We ran r²SCAN on Ba2TiOF6 (space group No. 9) and found that its volume is 15.6 Å³/atom. In the lab, it shows a volume of 15.49 Å³/atom (diffraction).

When SbSeBr (space group No. 62) is calculated with r2SCAN+rVV10, the volume is 28.9 Å³/atom.

We ran r²SCAN on MnCo5Ga6 (space group No. 71) and found that its volume is 12.1 Å³/atom.

We ran r2SCAN+rVV10 on NaInTe2 (space group No. 72) (no spin) and found that its volume is 30.9 Å³/atom. When NaInTe2 (I4/mcm) is measured, the volume is 31.53 Å³/atom (diffraction).

We ran r²SCAN on Ba2NiH5 (space group P4/nmm) and found that its volume is 15.4 Å³/atom.

When half-Heusler TiPtSn (space group F-43m) is calculated with r2SCAN+rVV10, the volume is 19.6 Å³/atom. Experimentally, it has a volume of 19.48 Å³/atom (diffraction).

We ran r²SCAN on BiMoO4 (space group No. 2) and found that its volume is 14.2 Å³/atom.

We ran r²SCAN on KUO3 (space group Pm-3m) and found that its volume is 15.9 Å³/atom.

We ran r²SCAN on BaCd2Cl6 (space group No. 162) and found that its volume is 29.7 Å³/atom.

When 2H-CuFeO2 (space group P63/mmc) is calculated with r²SCAN, the volume is 11.3 Å³/atom. In the lab, it shows a volume of 11.42 Å³/atom (diffraction).

When W2MnB2 (space group No. 127) is calculated with r2SCAN+rVV10, the volume is 10.6 Å³/atom. In experiments on it, the volume is 10.58 Å³/atom (diffraction).

When Y2PS (space group R-3m) is calculated with r²SCAN, the volume is 22.1 Å³/atom.